Calculated properties

* hcp Ho [P6$_3$/mmc]: r2SCAN+D4 bulk modulus 44 GPa; vs experiment: bulk modulus = 39.7 GPa (298 K)
* Ca2N [R-3m]: revTPSS bulk modulus 35 GPa; vs experiment: bulk modulus = 48.9 GPa (powder, synchrotron XRD in a diamond anvil cell without pressure medium)
* 2H-SnS$_2$ [P-3m1]: r2SCAN0 bulk modulus 26 GPa; vs experiment: bulk modulus = 29 GPa (berndtite, single crystal, isothermal, linear P-V fit to 5 GPa, static compression)
* chalcopyrite CuAlS2 [I-42d]: PBE0 bulk modulus 82 GPa; vs experiment: bulk modulus = 94 GPa (chalcopyrite)